First-principles data

[the Boltzmann equation for a metal (on r2SCAN's electron-phonon coupling, with PBEsol's spin-orbit correction)] tetragonal V2WRe in P4/mmm, No. 123: electron λ_mfp (300 K, r2SCAN, any SOC correction applied) = 19.8 nm, intrinsic (phonon-limited) resistivity ρ at 300 K = 5.09 micro-ohm cm, r2SCAN square-wire resistivity ρ (w = 8 nm, T = 300 K, any SOC correction included) = 18.8 micro-ohm cm, τ_Drude (300 K, r2SCAN, SOC-corrected where applicable) = 22.4 fs, resistivity anisotropy ρ_max/ρ_min (r2SCAN, with any spin-orbit correction) = 1.03, r2SCAN electron-phonon resistivity at 300 K in the lowest-resistivity direction, including any SOC correction = 5.03 micro-ohm cm
[r²SCAN] orthorhombic Mg2AlTaN4 in Pmn21, No. 31: heat of formation = -1.35 eV per atom
[GGA-PBEsol] cubic RhSi2 in Fm-3m, No. 225: magnetization M = 0.00 μ_B/atom
[r²SCAN] hexagonal BaZn(BO3)F in P-6, No. 174: atomic volume = 13.6 A^3/atom; vs experimental value: volume = 13.59 Å³/atom (diffraction)
[r²SCAN] tetragonal beryllium silicate (Be2SiO4) in I-42d, No. 122: r2SCAN full-QHA average linear CTE at 300 K = 3.9 10⁻⁶/K, fraction of the positive contribution to thermal expansion canceled by modes with negative Grüneisen parameters at 300 K (r2SCAN) = 1 %, r2SCAN-calculated κph/CLTE at T = 300 K = 22.32 MW/m; vs experimental value: Be2SiO4 (phenacite, R-3): linear thermal expansion coefficient = 6.39 10⁻⁶/K
[r²SCAN] ZnPt2O3 in I-4m2: density = 11.07 g cm⁻³, ΔE vs. competing phases = 106 meV atom⁻¹, cohesive energy per atom = 4.32 eV per atom
[r2SCAN+rVV10] cubic Cs4Mg7In2Sn2Sb12 in P23, No. 195: magnetization M = 0.00 μ_B/atom
[r²SCAN] tetragonal Hf5Te4 in I4/m, No. 87: photon-energy span of the hyperbolic band = 0.00 eV, C* (CIE L*C*h) = 8, L* = 72, a* = 1, b* = 8, plasma energy (minimum over polarisation directions) = 2.70 eV
[HSE] CaCuO2 in Cmcm, carriers: holes (remark: without spin-orbit coupling): smallest eigenvalue of the HSE06 hole effective mass tensor = 0.45 m0, maximum effective mass of holes over all directions with the HSE06 hybrid functional = 24.99 m0, HSE06 hole DOS mass = 2.97 m0, assured hole DOS mass mdh calculated with the HSE06 hybrid functional = 2.97 m0, valence-band Nv*K* at the HSE06 level = 4.4, assured Nv*K* for holes (HSE06) = 4.4
[r²SCAN] hexagonal ScTi2B2N2 in P-6m2, No. 187: G = 206 GPa, elastic modulus (E) = 486 GPa
[r2SCAN+rVV10] Rb6Ba2Pd in P-3m1: bulk modulus B = 5 GPa
[rev-vdW-DF2] tetragonal Tl2SrTe2 in P4/nmm, No. 129: magnetization M = 0.00 μ_B/atom
[r2SCAN+rVV10] (10-12)-oriented trigonal ZrNb5 surface in P-3m1, No. 164: E_vac − EF = 4.54 eV
[r²SCAN] triclinic Gd3Y5O12 in P1, No. 1: density = 6.04 g cm⁻³, ΔE vs. competing phases = 1 meV atom⁻¹, cohesive energy per atom = 7.15 eV per atom
[at 0 K, the Pockels tensor] monoclinic K2PrSbS4 in P2/c, No. 13: maximum clamped Pockels coefficient r^S = 0.00 pm/V, maximum clamped electro-optic figure of merit n³r/ε (ε along the field) = 0.00 pm/V, max. n³r^S = 0.00 pm/V
[r²SCAN] tetragonal Na4Li2GeSbS2 in I4/mmm, No. 139: calculated electronic band gap = 0.00 eV